Calculated properties

Calculations on GdPt₃ (space group Pm3̄m) with r²SCAN yield a cell volume per atom of 17.5 Å3/atom. In the lab, GdPt3 (Pm-3m) shows a volume of 17.12 Å³/atom (diffraction).
With PET-OMat-S (machine-learned potential), we obtain for ThRu₂Ge₂ (space group I4/mmm) (+0.8% uniaxial strain along [110]) a cell volume per atom of 18.6 Å3/atom.
Calculations on HfSnSe₄ (space group Pmn2₁) (at 20 GPa) with PBE yield a cell volume per atom of 20.9 Å3/atom.
With PET-OMat-S (machine-learned potential), we obtain for AgZnN (space group P63/mmc) a cell volume per atom of 14.0 Å3/atom.
With SevenNet-l3i5 (machine-learned potential), we obtain for CrZn13 (space group C2/m) a cell volume per atom of 14.9 Å3/atom.
With PBE, we obtain for PdPb₂ (space group I4/mcm) (+3% uniaxial strain along [001]) a cell volume per atom of 24.5 Å3/atom. In the lab, unstrained PdPb2 (I4/mcm) shows a volume of 22.95 Å³/atom (diffraction).
With PET-MAD-S 1.6 (machine-learned potential), we obtain for Sn₃Ge₄Si₃ (space group Cm) (+2% biaxial strain in the (11-20) plane) a cell volume per atom of 26.2 Å3/atom.
With SevenNet-0 (machine-learned potential), we obtain for Co₃NiSi₈ (space group Pm3̄m) (at 16 GPa) a cell volume per atom of 11.9 Å3/atom.
Calculations on Pb₂SnRuO₆ (space group P4/mmm) (at 12 GPa) with SevenNet-0 (machine-learned potential) yield a cell volume per atom of 12.6 Å3/atom.
With rev-vdW-DF2, we obtain for Nb₃MoSe₈ (space group Pmm2) (-1.5% biaxial strain in the (010) plane) a cell volume per atom of 21.2 Å3/atom.
Calculations on rocksalt PbSe (space group Fm3̄m) (at 2 GPa) with PET-OMAD-S (machine-learned potential) yield a cell volume per atom of 27.4 Å3/atom. In the lab, PbSe (Fm-3m) at ambient pressure shows a volume of 28.45 Å³/atom (120 K, diffraction).
Calculations on CuInO₂ (space group R3m) (+0.75% uniaxial strain along [11-20]) with PBE yield a cell volume per atom of 14.2 Å3/atom. Measurements on unstrained CuInO2 (R-3m) find a volume of 13.60 Å³/atom (diffraction).
Calculations on W₂In₂PC (space group Amm2) with LDA yield a cell volume per atom of 16.3 Å3/atom.
With rVV10, we obtain for CrMo₃O₁₂ (space group Pm) (+1% uniaxial strain along [010]) a cell volume per atom of 12.7 Å3/atom.
Calculations on GaAlN₂ (space group P3m1) (+0.5% biaxial strain in the (0001) plane) with PBEsol yield a cell volume per atom of 11.0 Å3/atom.
Calculations on TlGaTe₂ (space group I4/mcm) with PBEsol yield a cell volume per atom of 29.5 Å3/atom. In the lab, TlGaTe2 (I4/mcm) shows a volume of 30.48 Å³/atom (diffraction).